Relaxed structures from a DFT study of interstitial Pt in ZrO2 (P42/nmc)

They can include metastable forms and reference structures, such as a clean host or a free molecule. Learned potentials proposed many of the starting structures, and made any amorphous part.

A periodic cell (O40PtZr20), relaxed in r2SCAN with forces of up to 0.18 eV/Å left:
61
Lattice="3.6008 7.2017 -5.2272 3.6008 7.2017 5.2272 7.2017 -3.6008 -5.2272" pbc="T T T"
O 9.89 2.95 -8.238
O 8.108 4.683 -7.578
Zr 9.976 4.451 -6.59
Zr 6.369 4.386 -6.495
O 10.188 2.645 -5.718
O 6.436 6.243 -5.679
O 13.397 9.929 -5.574
O 9.879 6.206 -5.398
O 6.295 2.694 -5.272
O 4.459 4.519 -5.162
O 8.277 4.221 -5.097
O 8.156 0.915 -4.965
O 11.486 8.142 -4.824
O 8.329 8.011 -4.491
Zr 8.16 -0.932 -3.987
Zr 8.18 5.926 -4.008
Zr 4.443 6.252 -4.034
Zr 11.72 10.005 -4.021
Zr 4.425 2.847 -3.937
Zr 11.628 6.341 -3.876
Zr 8.219 9.997 -3.783
Zr 4.612 -0.86 -3.733
Zr 7.938 2.59 -3.73
Pt 6.565 7.892 -3.518
O 6.247 5.454 -3.269
O 9.903 2.51 -3.064
O 6.255 10.421 -2.989
O 2.667 2.51 -2.88
O 6.483 -0.99 -2.783
O 10.101 9.954 -2.76
O 6.103 2.638 -2.728
O 9.739 6.405 -2.697
O 4.271 4.481 -2.481
O 4.793 8.02 -2.48
O 8.282 11.793 -2.454
O 8.149 4.32 -2.386
O 11.761 8.013 -2.32
O 8 1.075 -2.217
O 4.518 0.639 -2.05
O 8.176 8.857 -1.844
Zr 2.53 0.806 -1.503
Zr 6.401 11.801 -1.468
Zr 6.172 4.475 -1.391
Zr 9.989 8.177 -1.276
Zr 2.687 4.367 -1.224
Zr 9.822 4.662 -1.216
Zr 6.299 0.901 -1.12
Zr 6.376 8.246 -0.964
O 6.174 6.296 -0.53
O 2.707 2.562 -0.303
O 6.266 2.742 -0.164
O 6.149 10.115 -0.168
O 9.853 6.436 -0.117
O 0.738 0.892 0.103
O 4.507 4.434 0.165
O 8.068 4.618 0.23
O 4.512 8.169 0.204
O 7.907 8.143 0.537
Zr 4.459 6.281 1.143
O 6.25 6.527 2.118
O 4.29 8.123 2.768
